DFT results

Ba₂YGaTe₅ [Cmc2₁, orthorhombic] | PBE | atomic volume: 36.5 Å³/atom; vs experimental value: volume = 34.73 Å³/atom (153 K, diffraction)